Calculated properties

- Co₂Er₃Ge₄ (100) surface in C2/m, #12: DFT-r2SCAN work function φ 3.11 eV
- Ag₅Pd₃ in Cmmm, #65, pH: 7: a Pourbaix diagram (r2SCAN+rVV10, with tabulated energies of ions and oxides) Pourbaix decomposition energy at pH 7 and 1.23 V 0.51 eV per atom, fraction of atoms, not counting oxygen and hydrogen, that pass into solution or the gas phase at pH 7 and a potential of 1.23 V 62 %, PBR based on oxygen-containing solid products (pH 7, 1.23 V) 0.6
- SeSi₂ in Cmcm, #63: DFT-r2SCAN enthalpy of formation -0.20 eV per atom
- GeMg₂O₄ in Fd3̄m, #227, wavelength: 193, thickness: 1200, diameter: 40, bias: 3, gap: HSE06, bands: semilocal, shift: 1: AMSET (on r2SCAN's bands) (remark: with an input set by hand) μ_n (photodiode) 242.4 cm²/Vs, mobility μ_p of holes in the photodiode material 11.0 cm²/Vs